| formula | space group | measured | theory | bulk modulus K [GPa] |
|---|---|---|---|---|
| alpha-PbAlO(BO3) | - | - | vdW-DF-cx, Reuss's bound, as under hydrostatic pressure | 76 |
| AuGa2 | No. 225 | - | rVV10 | 59 |
| α-Ge | - | bulk modulus 77 GPa (experimental reference value) | BEEF-vdW | 55 |
| orthorhombic GdFeO3 | - | bulk modulus 182 GPa (GdFeO3-type perovskite, isothermal, from high-pressure compression) | r2SCAN+D3 | 194 |
| fcc Ca | - | bulk modulus 17.6 GPa | AM05 | 17 |
| hcp Dy | No. 194 | bulk modulus 40.5 GPa (α, hexagonal) | AM05 | 41 |
| cubic Mg2Si | - | bulk modulus 57 GPa | r2SCAN+rVV10 | 59 |
| Nb2SnC MAX phase | P63/mmc | bulk modulus 180 GPa (MAX phase) | r2SCAN+D3 | 178 |
| skutterudite IrAs3 | - | bulk modulus 150 GPa (skutterudite) | rev-vdW-DF2 | 133 |
| B1 BaS | - | bulk modulus 55.1 GPa (powder, isothermal, pressure derivative assumed 5.5, static compression) | PET-OMat, Reuss's bound at 300 K, on a structure that the potential relaxed and DFT didn't | 39 |
| ZrSiS | No. 129 | bulk modulus 141 GPa (tetragonal PbFCl-type, high-pressure synchrotron XRD) | r2SCAN | 134 |
| rock salt AgBr | No. 225 | bulk modulus 40.6 GPa | vdW-DF-cx | 50 |
| matlockite-type BaClF | - | bulk modulus 62 GPa | r2SCAN+rVV10 | 50 |
| ReB4 | No. 194 | - | HSE06+D3 | 351 |
| Mo2BC | No. 63 | - | optB86b-vdW | 326 |
| monoclinic NaNiO2 | - | bulk modulus 119.6 GPa (monoclinic Jahn-Teller distorted layered, 290 K, high-pressure neutron powder diffraction) | PBE+D3 | 120 |